Relaxed structures from a DFT study of Rh on Y's site in Y2O3 (Ia-3)

They can include metastable forms and reference structures, such as a clean host or a free molecule. Learned potentials proposed many of the starting structures, and made any amorphous part.

A periodic cell (O48RhY31, charge +4, net moment 4 μB), relaxed in DD-RSH-CAM with forces of up to 0.10 eV/Å left:
80
Lattice="0 0 -10.6087 0 10.6087 0 10.6087 0 0" pbc="T T T"
Y 5.293 0 -10.605
Y 7.835 2.382 -10.595
Y 10.597 5.306 -10.598
Y 2.692 8.284 -10.582
Y 2.725 3.1 -10.52
Rh 0.066 10.437 -10.493
O 9.328 9.287 -9.734
O 3.811 1.4 -9.594
O 6.792 3.933 -9.574
O 1.472 6.72 -9.557
O 9.84 1.211 -9.541
O 1.043 3.853 -9.213
O 6.361 6.828 -9.248
O 4.179 9.146 -9.225
O 1.245 9.671 -9.197
O 6.748 1.077 -9.134
O 3.929 4.283 -9.109
O 9.216 6.4 -9.149
Y 5.311 2.682 -8.28
Y 10.602 7.892 -8.284
Y 7.606 5.345 -7.951
Y 3 0.065 -7.924
Y 2.314 5.34 -7.927
Y 8.301 10.568 -7.948
Y 0.083 2.707 -7.576
Y 5.28 7.957 -7.614
O 9.241 4.262 -6.819
O 3.91 6.375 -6.776
O 6.694 9.575 -6.831
O 1.381 1.056 -6.741
O 4.241 1.501 -6.705
O 6.356 3.839 -6.71
O 1.051 6.803 -6.683
O 9.543 9.125 -6.721
O 9.131 1.385 -6.498
O 6.776 6.708 -6.365
O 3.793 9.255 -6.357
O 1.471 3.92 -6.346
Y 7.935 3.004 -5.363
Y 5.3 0.013 -5.34
Y 10.587 0 -5.316
Y 2.671 2.323 -5.287
Y 5.3 5.315 -5.314
Y 10.597 5.338 -5.328
Y 2.657 7.612 -5.288
Y 7.921 8.302 -5.333
O 6.796 1.374 -4.28
O 9.108 6.716 -4.257
O 3.832 3.913 -4.249
O 1.462 9.22 -4.172
O 9.562 3.832 -3.948
O 6.697 4.25 -3.854
O 4.236 6.777 -3.913
O 6.322 9.13 -3.934
O 3.916 1.036 -3.817
O 1.053 1.475 -3.813
O 1.351 6.351 -3.799
O 9.203 9.607 -3.81
Y 5.328 2.679 -3.015
Y 10.523 7.917 -3.032
Y 2.35 10.586 -2.755
Y 3.004 5.295 -2.671
Y 8.263 5.306 -2.686
Y 7.51 10.529 -2.72
Y 10.594 2.807 -2.41
Y 5.264 7.94 -2.317
O 1.392 4.148 -1.483
O 6.686 6.368 -1.496
O 3.832 9.559 -1.468
O 9.531 0.742 -1.358
O 6.459 1.492 -1.394
O 4.278 3.83 -1.368
O 9.566 6.747 -1.403
O 9.115 3.827 -1.09
O 6.735 9.223 -1.051
O 0.784 9.289 -1.146
O 3.796 6.701 -1.037
O 1.447 1.128 -0.651
Y 7.94 7.598 -0.071
Y 5.306 5.344 -0.003

A periodic cell (O48RhY31, charge +3, net moment 3 μB), relaxed in DD-RSH-CAM:
80
Lattice="0 0 -10.6087 0 10.6087 0 10.6087 0 0" pbc="T T T"
Y 7.936 2.281 -10.597
Y 2.678 3.024 -10.534
O 9.334 9.383 -9.855
O 3.861 1.398 -9.567
O 6.818 3.906 -9.574
O 1.477 6.763 -9.568
O 9.858 1.27 -9.387
O 1.226 9.851 -9.338
O 1.042 3.861 -9.213
O 6.355 6.808 -9.25
O 4.16 9.137 -9.231
O 6.764 1.043 -9.134
O 3.917 4.257 -9.118
O 9.226 6.45 -9.139
Y 5.336 2.67 -8.299
Y 0.014 7.938 -8.33
Y 7.614 5.329 -7.955
Y 3.023 0.077 -7.932
Y 2.311 5.337 -7.941
Y 8.325 10.594 -7.94
Y 0.078 2.679 -7.586
Y 5.276 7.951 -7.618
O 9.247 4.253 -6.81
O 3.907 6.367 -6.774
O 9.563 9.129 -6.767
O 6.702 9.57 -6.823
O 1.397 1.044 -6.749
O 4.256 1.493 -6.693
O 6.365 3.837 -6.703
O 1.036 6.819 -6.705
O 9.136 1.381 -6.452
O 1.492 3.918 -6.354
O 6.771 6.701 -6.371
O 3.8 9.247 -6.358
Y 5.304 0.001 -5.308
Y 2.669 2.312 -5.274
Y 7.95 2.994 -5.334
Y -0.001 5.303 -5.306
Y 5.304 5.305 -5.306
Y 2.655 7.615 -5.282
Y 7.936 8.295 -5.338
Y 0 10.607 -5.308
O 6.808 1.361 -4.255
O 9.116 6.689 -4.261
O 3.836 3.908 -4.245
O 1.471 9.227 -4.16
O 9.569 3.788 -3.908
O 4.239 6.773 -3.91
O 6.349 9.117 -3.922
O 9.209 9.566 -3.866
O 3.905 1.037 -3.792
O 1.042 1.477 -3.848
O 6.7 4.24 -3.838
O 1.36 6.356 -3.803
Y 5.328 2.656 -2.996
Y 10.527 7.93 -3.028
Y 2.281 0.016 -2.673
Y 2.992 5.277 -2.66
Y 8.295 5.273 -2.674
Y 7.583 10.529 -2.68
Y 10.594 2.67 -2.284
Y 5.272 7.937 -2.315
O 1.379 4.16 -1.474
O 6.689 6.35 -1.494
O 3.842 9.563 -1.481
O 6.448 1.473 -1.384
O 4.252 3.801 -1.364
O 9.565 6.746 -1.401
O 9.38 0.758 -1.276
O 0.75 9.338 -1.227
O 9.128 3.844 -1.047
O 3.787 6.703 -1.041
O 6.744 9.211 -1.045
O 1.272 1.225 -0.758
Y 7.93 7.585 -0.082
Y 5.302 0.001 -0.004
Rh 10.608 0 -0.002
Y 5.302 5.305 -0.002
Y 10.606 5.303 -0.002
Y 2.67 8.327 -0.014
